Crystal & Symmetry & Theory & Volume per atom [Å³ per atom] & expt. \\
\hline
CrOCl & Pmmn & r2SCAN meta-GGA & 16.5 & - \\
Na2Ga2GeS6 & Fdd2 & HSE06 hybrid DFT & 24.1 & volume = 23.31 Å³/atom (293 K, diffraction) \\
CsGdZnTe3 & Cmcm & optB86b-vdW & 35.7 & volume = 35.98 Å³/atom (153 K, diffraction) \\
YCu & Pm-3m & revTPSS & 20.3 & - \\
zinc blende MgS & - & r2SCAN0 & 22.5 & MgS (Fm-3m): volume = 17.61 Å³/atom (diffraction) \\
MnGeAs2 & I-42d & PBE+U & 25.0 & - \\
SrB6 & Pm-3m & revPBE & 10.7 & - \\
AuCd-type MoPt & - & DFT (PBEsol) & 14.9 & - \\